Computed values

Within r2SCAN+D4, SbCl5 (P6_3/mmc) is found to have a volume of 31 Å³ per atom. When it is measured, the volume is 32.43 Å³/atom (diffraction).
Within r2SCAN, of the electrons alone, at long wavelengths, BiSbSe2S (P3m1) is found to have a birefringence of 1.213 and a refractive index of 3.844.
Within G0W0 with the Bethe-Salpeter equation (from r2SCAN), Na2TeO3 (P2_1/c) is found to have a calculated optical gap by G0W0 and the Bethe-Salpeter equation of 4.77 eV, an energy of the lowest direct exciton by G0W0 and the Bethe-Salpeter equation of 4.82 eV and a calculated binding energy of the exciton that the optical gap counts of 0.67 eV.
Within HSE06, ordered CuGa0.5Al0.5Te2 (I-42m) is found to have a volume of 28 Å³ per atom.
Within r2SCAN, ScAlN2 (R-3m) is found to have a density of 3.65 g/cm³, an energy above competing phases of 525 meV/atom and a states at Fermi level of 0.26 per eV per atom.
Within r2SCAN, Nd14Ti15O39S12 (C2) (remark: without LO-TO splitting) is found to have a highest zone-center phonon frequency of 1002 cm⁻¹.
Within r2SCAN+rVV10, BiTe2 (P4/nmm) is found to have a net magnetic moment of 0.0 μB per atom.
NaMnIO6 (P312) was studied in r2SCAN+U, where its volume equals 12 Å³ per atom.
CdInGaS4 (R3m) was studied in r2SCAN, where its electronic permittivity by r2SCAN equals 5.92.
Tl2Se3 (C2/c) was studied in HSE06, where its calculated least direct gap equals 1.36 eV.
ordered Zr0.5Ti0.5O2 (Pca2_1) (temperature: 300) was studied in Boltzmann equation in r2SCAN, where its mean lattice thermal conductivity in r2SCAN at 300 K equals 3.49 W/(m K), its lattice thermal conductivity in its worst direction at 300 K by the Boltzmann equation in r2SCAN equals 2.54 W/(m K), its ratio of the best direction's lattice thermal conductivity to the worst's at 300 K by the Boltzmann equation in r2SCAN equals 1.58, its mean width of the phonons, as a share of their frequency, in r2SCAN at 300 K equals 2.6 % and its share of the lattice thermal conductivity that is tunnelling between modes at 300 K by the Boltzmann equation in r2SCAN equals 21 %.
AgIn2Te3I (P1) was studied in r2SCAN+rVV10, where its density equals 5.67 g/cm³, its energy above competing phases equals 39 meV/atom and its cohesive energy equals 2.86 eV/atom.
SrAgP (P-6m2) was studied in r2SCAN+rVV10, where its formation energy equals -0.8 eV per atom.
Within PBEsol, Au4SnSb3 (Imm2) is found to have a rise of the phonon-limited resistivity with temperature at 300 K of 0.34 % per K.
Within r2SCAN, RbAu4HgP2 (I4/mmm) is found to have a net magnetic moment of 0.0 μB per atom.
AgCdVO4 (I-4) was studied in r2SCAN, where its density equals 4.71 g/cm³, its energy above competing phases equals 106 meV/atom and its cohesive energy equals 4.51 eV/atom.
Within r2SCAN, VGa3 (I4/mmm) is found to have a density of 7.51 g/cm³, an energy above competing phases of 43 meV/atom, a cohesive energy of 3.49 eV/atom and a states at Fermi level of 0.19 per eV per atom.
Within r2SCAN+rVV10, AuSb3 (Im-3m) is found to have a density of 9.16 g/cm³, an energy above competing phases of 106 meV/atom, a cohesive energy of 2.99 eV/atom and a states at Fermi level of 0.51 per eV per atom.
Within r2SCAN, NaLiNb2O6 (Pc) is found to have a volume of 11 Å³ per atom.
Ca2N (R-3m) was studied in r2SCAN+rVV10, where its spin polarisation of the current, negative for the minority spin equals 0.0 %, its root-mean-square Fermi velocity equals 5.20 10⁵ m/s, its lowest plasma frequency of any direction equals 0.90 eV, its resistivity times mean free path equals 32.2 10⁻¹⁶ Ω m², its resistivity times mean free path, along the best axis equals 22.2 10⁻¹⁶ Ω m² and its resistivity times mean free path, along the worst axis equals 310.8 10⁻¹⁶ Ω m².
Within r2SCAN, CsBa2Ta3O10 (P4/mmm) is found to have a density of 7.38 g/cm³, an energy above competing phases of -4 meV/atom and a cohesive energy of 6.74 eV/atom.
Tl6Si2O7 (R-3) was studied in r2SCAN, where its calculated least direct gap equals 2.77 eV.
Within r2SCAN, Ag2MgGeSe4 (I-42m) is found to have a hole mass in the heaviest direction of 0.961 mₑ and a holes' distance to the next band at their edge of 0.00 eV.
Bi2ScInO6 (R3) was studied in r2SCAN, for one domain at 0 K, where its size of the longitudinal piezoelectric coefficient d along c equals 15.2 pC/N.